{"compound": "tetragonal KInTe₂", "space_group": "I4/mcm", "system": "lattice fixed to that of TlInTe₂", "method": "DFT-LDA", "harmonic mean of the directional hole effective masses [m0]": 0.536}
{"compound": "orthorhombic Sr₂PdO₃", "space_group": "Immm", "method": "DFT (PBEsol)", "isotropic shear modulus μ (Hill approximation) [GPa]": 62.86, "polycrystalline Young's modulus (Hill) [GPa]": 158.5, "ν (Hill average)": 0.261, "polycrystalline longitudinal sound velocity [km/s]": 5.616, "aggregate shear-wave velocity VS [km/s]": 3.194}
{"compound": "trigonal Ga₂PAs", "space_group": "P3m1", "method": "r2SCAN+D4", "volume per atom [Å³/atom]": 21.2}
{"compound": "cadmium(II) telluride", "system": "+1% biaxial strain parallel to (001)", "method": "SCAN", "volume per atom [Å³/atom]": 34.7, "experimental value": "unstrained CdTe (F-43m): volume = 34.01 Å³/atom (diffraction)"}
{"compound": "tetragonal rutile tin(IV) oxide", "system": "pressurized to 6 GPa", "method": "GLLB-SC", "harmonic mean of the directional hole effective masses [m0]": 1.536}
{"compound": "tetragonal TiAl₂Ru₃", "space_group": "P4/mmm", "method": "DFT (PBE)", "volume per atom [Å³/atom]": 13.9}
{"compound": "C15 ZrMo2", "space_group": "Fd-3m", "system": "-2.4% biaxial strain in the (001) plane", "method": "PET-OMat-S (machine-learned potential)", "strain energy [meV per atom]": 14.88, "⟨σ∥⟩ (tension positive) [GPa]": -5.517}
{"compound": "tetragonal SrAg₂Si₂", "space_group": "I4/mmm", "method": "DFT (PBEsol)", "volume per atom [Å³/atom]": 19.6, "experimental value": "volume = 20.11 Å³/atom (diffraction)"}